DFT results

DFT (PBEsol) run on Cu2HgSnSe3Te in Cm, -1.5% biaxial strain in the (010) plane finished: mean atomic volume = 25.0 A^3/atom
DFT (r2SCAN) run on Cu6SnWSe4S4 in Imm2, No. 44 finished: mean atomic volume = 21.1 A^3/atom
OFR2 run on Ru5Cu in P-6m2 finished: mean atomic volume = 13.2 A^3/atom
hybrid DFT (HSE06) run on ordered Cs1.5Rb0.5Te in P-4m2, No. 115 finished: mean atomic volume = 58.1 A^3/atom
DFT-LDA run on Cu2Ge in Fm-3m, No. 225 finished: mean atomic volume = 14.1 A^3/atom
hybrid DFT (HSE06) run on SmAs2O4Br in P4/mmm, No. 123 finished: mean atomic volume = 14.8 A^3/atom
HISS run on B20 MnSi (remark: doubtful) finished: mean atomic volume = 13.6 A^3/atom; vs experimental value: volume = 11.82 Å³/atom (diffraction)
PET-OMat-S (machine-learned potential) run on Cu2Pt in Cmcm, No. 63 finished: mean atomic volume = 13.2 A^3/atom
PET-OMat-S (machine-learned potential) run on RuIn3 in P42/mnm, No. 136, -2.4% (110) biaxial strain finished: mean atomic volume = 22.4 A^3/atom
DFT (PBEsol) run on Ta2Zr2Ru in I4/mmm, No. 139 finished: mean atomic volume = 18.5 A^3/atom
HSE06+D3(BJ) run on ZrSn2S3Se3 in P3m1 finished: mean atomic volume = 23.1 A^3/atom
DFT-LDA run on KAgZnS2 in P2/c, No. 13 finished: mean atomic volume = 22.3 A^3/atom
DFT (PBEsol) run on V3B4 in Immm, No. 71, uniaxially strained by +1% along [100] finished: mean atomic volume = 8.4 A^3/atom; vs experimental value: unstrained V3B4 (Immm): volume = 8.52 Å³/atom (diffraction)
DFT (r2SCAN) run on Ta3Rh in Pm-3n finished: mean atomic volume = 17.0 A^3/atom
BEEF-vdW run on Nb2CSe2 in C2/m, No. 12 finished: mean atomic volume = 18.5 A^3/atom
DFT-LDA run on Cu2SO in Fmmm, No. 69 finished: mean atomic volume = 13.5 A^3/atom
rVV10 run on TiP2O6F2 in P-3m1, No. 164, +1.5% (0001) biaxial strain finished: mean atomic volume = 13.0 A^3/atom
DFT (PBEsol) run on Hf3SnO8 in P2, No. 3 finished: mean atomic volume = 12.0 A^3/atom
optB88-vdW run on SbGaSSe2 in R3m, No. 160 finished: mean atomic volume = 26.4 A^3/atom
r2SCAN+D3(BJ) run on SbN9 in R-3, No. 148, external pressure of 2 GPa finished: mean atomic volume = 13.1 A^3/atom
DFT (PBEsol) run on MgAs2 in Pna21, No. 33 finished: mean atomic volume = 26.8 A^3/atom
PET-OMat-S (machine-learned potential) run on Sc6TeS12 in R-3, No. 148 finished: mean atomic volume = 21.1 A^3/atom
DFT (PBEsol) run on Pb3GeS3Se in Pmmm, No. 47 finished: mean atomic volume = 24.8 A^3/atom
vdW-DF3-opt2 run on Zr2B in R-3m, No. 166 finished: mean atomic volume = 16.7 A^3/atom